Computed values

r2SCAN+rVV10 predicts that C4H12N6NiS2 (space group P21/c) has an average volume per atom of 9.1 Å³ per atom. In the lab, C4H12N6NiS2 (P21/c) shows a volume of 9.42 Å³/atom (150 K, diffraction).
r2SCAN+rVV10 predicts that K2GeTe4 (space group P21/c, no. 14) has an average volume per atom of 36.7 Å³ per atom. In the lab, K2GeTe4 (P21/c) shows a volume of 37.42 Å³/atom (diffraction).
r2SCAN predicts that WFePt2 (space group Pmmm, no. 47) has an average volume per atom of 14.6 Å³ per atom.
r2SCAN gives Ni8In2Se (space group P4/mmm, no. 123) an average volume per atom of 12.8 Å³ per atom.
r2SCAN gives LaNi3Pt2 (space group P6/mmm) an average volume per atom of 16.2 Å³ per atom.
r2SCAN gives NiIn4 (space group Im-3m, no. 229) an average volume per atom of 22.8 Å³ per atom.
r2SCAN predicts that YZr2Zn (space group P4mm) has an average volume per atom of 23.1 Å³ per atom.
r2SCAN+rVV10 predicts that OsC3O3Cl2 (space group C2/m, no. 12) has an average volume per atom of 17.8 Å³ per atom.
r2SCAN+rVV10 gives CdGa4Bi4S (space group R3m, no. 160) an average volume per atom of 30.2 Å³ per atom.
r2SCAN+U gives Ba3CeU2O9 (space group P3m1) an average volume per atom of 18.0 Å³ per atom.
r2SCAN+U predicts that Y4Mn5ZrO15 (space group P1, no. 1) has an average volume per atom of 12.4 Å³ per atom.
r2SCAN gives ScZn3 (space group Cmcm) an average volume per atom of 16.1 Å³ per atom.
r2SCAN predicts that Nb2Se3 (space group C2/m) has an average volume per atom of 20.8 Å³ per atom. In the lab, Nb2Se3 (P21/m) shows a volume of 20.02 Å³/atom (diffraction).
r2SCAN+U predicts that Gd2V2O7 (space group C2, no. 5) has an average volume per atom of 14.9 Å³ per atom.
r2SCAN+rVV10 gives Cs3Sc2As3 (space group P21/m) an average volume per atom of 35.9 Å³ per atom.
r2SCAN gives ZrTa4Ir5 (space group P4/mmm) an average volume per atom of 16.2 Å³ per atom.
r2SCAN predicts that AmOCl (space group P4/nmm, no. 129) has an average volume per atom of 18.2 Å³ per atom. As measured, it has a volume of 18.08 Å³/atom (diffraction).
r2SCAN gives Np(PO4)F (space group P21/c, no. 14) an average volume per atom of 13.6 Å³ per atom.
r2SCAN gives SrAu3Zn2 (space group P6/mmm) an average volume per atom of 20.1 Å³ per atom.
r2SCAN gives Y3Mg2Pd3In (space group Amm2, no. 38) an average volume per atom of 21.7 Å³ per atom.
r2SCAN predicts that BaCuF5 (space group Imma) has an average volume per atom of 15.2 Å³ per atom.
r2SCAN predicts that Ca4Ag5Au2 (space group P2/m) has an average volume per atom of 23.7 Å³ per atom.
r2SCAN gives Zr2FeIr9 (space group P4/mmm, no. 123) an average volume per atom of 14.9 Å³ per atom.
r2SCAN gives Pd8Au2P (space group Immm, no. 71) an average volume per atom of 15.6 Å³ per atom.
r2SCAN predicts that Ca3Ta4O12F2 (space group R-3m) has an average volume per atom of 13.5 Å³ per atom.
r2SCAN predicts that Zr3IrS (space group Cmcm, no. 63) has an average volume per atom of 19.8 Å³ per atom.
r2SCAN predicts that Mg3Pd2Al9 (space group Immm, no. 71) has an average volume per atom of 17.4 Å³ per atom.
r2SCAN predicts that Ca2Pd3ZnGe4 (space group P-4m2) has an average volume per atom of 18.8 Å³ per atom.
r2SCAN predicts that BaZn2GaSi (space group I4mm, no. 107) has an average volume per atom of 21.1 Å³ per atom.
r2SCAN gives Fr2Cu2F7 (space group C2/m, no. 12) an average volume per atom of 18.1 Å³ per atom.
r2SCAN+rVV10 gives BaYBr5 (space group C2/c, no. 15) an average volume per atom of 34.8 Å³ per atom.
r2SCAN+rVV10 gives SnP2O3Cl8 (space group P-1, no. 2) an average volume per atom of 23.1 Å³ per atom.